[HSE06 hybrid DFT] BeAlGaTe4 (I-4), 1 + 1 superlattice: atomic volume = 29 Å^3/atom
[PET-OMat-S (machine-learned potential)] Ga₂Pt₄VZr (P6̄m2), SL with (m, n) = (1, 1): atomic volume = 17 Å^3/atom
[HSE06 hybrid DFT] Fe6SiGe (P-4m2), 2 + 2 superlattice (remark: doubtful): atomic volume = 12 Å^3/atom
[BEEF-vdW] bcc chromium: atomic volume = 12 Å^3/atom; vs experiment: volume 11.99 Å³/atom (diffraction)
[DFT-LDA] RhCuCo₄Ti₂ (P4/mmm), SL with (m, n) = (1, 1) (remark: doubtful): atomic volume = 11 Å^3/atom
[r2SCAN meta-GGA] GaHf₂B (R3m): atomic volume = 17 Å^3/atom
[HSE06 hybrid DFT] ordered Ba₀.₅Ca₀.₅Mg₂Sb₂ (Cmmm), SL with (m, n) = (1, 1): atomic volume = 29 Å^3/atom
[DFT (PBEsol)] PtNiYbAs₂ (Cmme), SL with (m, n) = (1, 1): atomic volume = 17 Å^3/atom
[r2SCAN meta-GGA] GaAgSeS (P4̄m2), SL with (m, n) = (2, 2): atomic volume = 23 Å^3/atom
[HSE06 hybrid DFT] Ta4W2TiAl (P4/mmm), 2 + 2 superlattice: atomic volume = 17 Å^3/atom
[PET-OMAD-S (machine-learned potential)] Y2AuPb (P21/m): atomic volume = 26 Å^3/atom
[DFT (PBEsol)] Co₂Mo₂WTaTi₂ (Pmm2), SL with (m, n) = (2, 2): atomic volume = 14 Å^3/atom
[HSE06 hybrid DFT] ZrHfCS (P6̄m2): atomic volume = 15 Å^3/atom
[MACE-MPA-0 (machine-learned potential)] zinc-blende Si₀.₅Ge₀.₅: atomic volume = 22 Å^3/atom
[r2SCAN meta-GGA] Sn₂Co₄MnTi (P4/nmm), SL with (m, n) = (2, 2): atomic volume = 14 Å^3/atom
[r2SCAN meta-GGA] Au₈PdAgSr₂ (P6̄m2), SL with (m, n) = (2, 2): atomic volume = 21 Å^3/atom
[MACE-MPA-0 (machine-learned potential)] PdCuIn2Bi (P3m1): atomic volume = 22 Å^3/atom
[PET-MAD-S 1.6 (machine-learned potential)] AgPdBaSb₂ (P4/nmm): atomic volume = 26 Å^3/atom
[DFT (PBEsol)] zircon scandium vanadate: atomic volume = 12 Å^3/atom; vs experiment: volume 11.72 Å³/atom (diffraction)
[r2SCAN meta-GGA] Pd₂B (I4/mcm): atomic volume = 12 Å^3/atom; vs experiment: Pd2B (Pnnm): volume 12.47 Å³/atom (diffraction)
[r2SCAN meta-GGA] cobalt disilicide (I4/mcm): atomic volume = 12 Å^3/atom; vs experiment: CoSi2 (Fm-3m): volume 12.87 Å³/atom (diffraction)
[DFT (PBEsol)] xenotime-type dysprosium arsenate: atomic volume = 13 Å^3/atom; vs experiment: volume 13.10 Å³/atom (diffraction)
[DFT (PBEsol)] GaTaNb (P6₃/mmc): atomic volume = 16 Å^3/atom
[DFT (PBEsol)] magnesium silicon nitride (Cm): atomic volume = 11 Å^3/atom
[HISS] CoSn2 (I4/mcm): atomic volume = 17 Å^3/atom; vs experiment: volume 18.42 Å³/atom (diffraction)
[N12] NbAsP (Cm): atomic volume = 16 Å^3/atom
[PET-MAD-S 1.6 (machine-learned potential)] Y₂La₂GePTe₂ (Cmmm), SL with (m, n) = (3, 3): atomic volume = 29 Å^3/atom
[r2SCAN meta-GGA] TiTaMoCo (Imm2) (remark: doubtful): atomic volume = 15 Å^3/atom
[DFT (PBEsol)] CrInFBrCl (Pmmm), SL with (m, n) = (3, 3): atomic volume = 21 Å^3/atom
[DFT (PBEsol)] NbZrC (P3m1), SL with (m, n) = (1, 1): atomic volume = 15 Å^3/atom
[r2SCAN meta-GGA] W₃Mo₃Nb₂Ta₄ (R3̄m), SL with (m, n) = (1, 1): atomic volume = 17 Å^3/atom
[HSE06 hybrid DFT] ordered AgAl₀.₅Ga₀.₅S₂ (I4̄), SL with (m, n) = (1, 1): atomic volume = 22 Å^3/atom